Calculated properties

When ZnFe2V3O11 (P-1) is calculated with r2SCAN+U, the mean atomic volume is 12 Å^3/atom.
When HfWO4 (Cmmm) is calculated with r2SCAN+rVV10, the mean atomic volume is 12 Å^3/atom.
When Mo2O4(P2O7) (Pnma) is calculated with DFT-r2SCAN, the mean atomic volume is 14 Å^3/atom. Experimentally, Mo2O4(P2O7) (Pnma) has a volume of 13.79 Å³/atom (diffraction).
We ran HSE06+D3 on AgHg2InTe4 (I-42m) and found that its mean atomic volume is 33 Å^3/atom.
When GdBr2Cl (C2/m) is calculated with r2SCAN+rVV10, the mean atomic volume is 34 Å^3/atom.
When C2H4N4 (Cc) is calculated with DFT-r2SCAN, the mean atomic volume is 10 Å^3/atom. Measurements on it find a volume of 10.35 Å³/atom (296 K, diffraction).
We ran DFT-r2SCAN on uranium nitride (R-3m) and found that its mean atomic volume is 15 Å^3/atom. Experimentally, UN (Fm-3m) has a volume of 14.62 Å³/atom (diffraction).
When Zn2Sn2As3N (C2) is calculated with r2SCAN+rVV10, the mean atomic volume is 21 Å^3/atom.
We ran DFT-r2SCAN on V2Rh5Ge (Pbam) and found that its mean atomic volume is 14 Å^3/atom.
We ran DFT-r2SCAN on sulphotsumoite (Bi3Te2S) and found that its mean atomic volume is 34 Å^3/atom.
When BaPd2GeAs (I4mm) is calculated with DFT-r2SCAN, the mean atomic volume is 22 Å^3/atom.
When Tm7IrS5 (Cmc2_1) is calculated with DFT-r2SCAN, the mean atomic volume is 21 Å^3/atom.
When ScCo3Zn9 (C2/m) is calculated with DFT-r2SCAN, the mean atomic volume is 14 Å^3/atom.
We ran r2SCAN+rVV10 on AuIrTe4 (P2/m) and found that its mean atomic volume is 27 Å^3/atom.
We ran r2SCAN+rVV10 on TlCu2Te3 (Cc) and found that its mean atomic volume is 28 Å^3/atom.
We ran DFT-r2SCAN on FePd3 (I4/mmm) and found that its mean atomic volume is 14 Å^3/atom.
When ordered Mg0.5Zn0.5Ag (Fm-3m) is calculated with DFT-r2SCAN, the mean atomic volume is 17 Å^3/atom. As measured, it has a volume of 16.78 Å³/atom (diffraction).
We ran r2SCAN+U+rVV10 on SrCuO2(O2) (P-1) and found that its mean atomic volume is 13 Å^3/atom.
We ran DFT-PBEsol on YMoN2 (Pnma) and found that its mean atomic volume is 12 Å^3/atom.
When CdI2-type hafnium diselenide is calculated with r2SCAN+D4, the mean atomic volume is 26 Å^3/atom.
We ran DFT-r2SCAN on BiScSe (Pnma) and found that its mean atomic volume is 31 Å^3/atom.
When AgCuZnSnTe4 (I-4) is calculated with DFT-r2SCAN, the mean atomic volume is 30 Å^3/atom.
When Ag16PbMg7O32 (I-4) is calculated with DFT-r2SCAN, the mean atomic volume is 12 Å^3/atom.
We ran r2SCAN+rVV10 on ZrCu6Si2 (P4/mmm) and found that its mean atomic volume is 13 Å^3/atom.